First-principles data

At the HSE06 level, cubic MnGa₄ (Im3̄m) (+2% biaxial strain in the (001) plane) shows an electronic density of states near the Fermi level (within about 0.4 eV) of 0.259 states/eV per atom, a highest Gamma-point phonon wavenumber of the calculated cell of 314.1 1/cm, a maximum local spin moment of 3.142 μ_B, an energy relative to the unstrained structure of 5.366 meV atom⁻¹ and a mean in-plane stress (negative in compression) of 2.397 GPa. Experiment gives MnGa4 (Im-3m) an ordered moment of 0.8 μB (for Mn, at 1.5 K, by neutron powder diffraction, on a polycrystal).
According to MACE-MPA-0 (machine-learned potential), tetragonal Co₅AlIn₂ (I4/mmm) has a bulk modulus K of 154 GPa.
At the LDA level, Ga2SSe2 (I41md) shows a harmonic average of the effective mass of holes over crystal directions of 0.353 m0.
According to r2SCAN+D4, rhombohedral Mg₂SCl₂ (R3̄m) has a harmonic average of the effective mass of holes over crystal directions of 0.698 m0.
At the PBEsol level, nitratine (NaNO₃) (R3̄c) shows a V/N of 12.4 A^3/atom. As measured, it has a volume of 12.28 Å³/atom (diffraction).
At the r2SCAN+D3(BJ) level, monoclinic La₄AsPBr₄ (C2/m) shows a V/N of 32.0 A^3/atom.
According to SevenNet-l3i5 (machine-learned potential), cubic K₂GeF₆ (Fm3̄m) has a V/N of 16.3 A^3/atom. Experiment gives K2GeF6 (P-3m1) a volume of 14.13 Å³/atom (diffraction).
At the HSE06 level, tetragonal Ti₂PdAg (P4/mmm) shows a mean magnitude of the group velocity on the Fermi surface of 3.646 10⁵ m/s.
According to r2SCAN, monoclinic CuAgB₂S₂Se₂ (C2) (-0.8% biaxial strain in the (010) plane) has a static relative permittivity of 9.8.
According to PBEsol, MgZnSe2 (P3m1) has an orientationally averaged refractive index in the long-wavelength limit of 2.444.
According to r2SCAN+rVV10, hexagonal Ti₄AuAsN₂ (P6̄m2) has an electronic density of states near the Fermi level (within about 0.2 eV) of 0.426 states/eV per atom.
At the r2SCAN+SOC level, tetragonal TiZrSb (I4mm) shows an enthalpy of formation of -0.52 eV/atom.
At the SevenNet-0 (machine-learned potential) level, orthorhombic Ti₃SiGe₄ (Amm2) (on the lattice of Sn3SiGe4) (remark: without LO-TO splitting) shows a highest phonon wavenumber at q = 0 (without LO–TO splitting) of 350 1/cm.
According to OFR2, hexagonal HfZrMoN₃ (P6₃mc) has a V/N of 11.0 A^3/atom.
At the PBEsol level, Ti2IrSi3 (P4/mmm) shows a free-carrier plasma energy averaged over all directions of 4.224 eV, a bare in-plane plasma frequency ωp,ab of 4.394 eV, a free-carrier plasma energy in the c direction of 3.861 eV, a mean ρ0 × λ over crystal directions of 12.94 10⁻¹⁶ Ω m², a basal-plane ρλ of 11.62 10⁻¹⁶ Ω m² and a ρλ figure of merit for c-axis transport of 16.76 10⁻¹⁶ Ω m².
At the PBEsol level, tetragonal LaSb₂O₄I (P4/mmm) shows an enthalpy of formation of -1.95 eV/atom.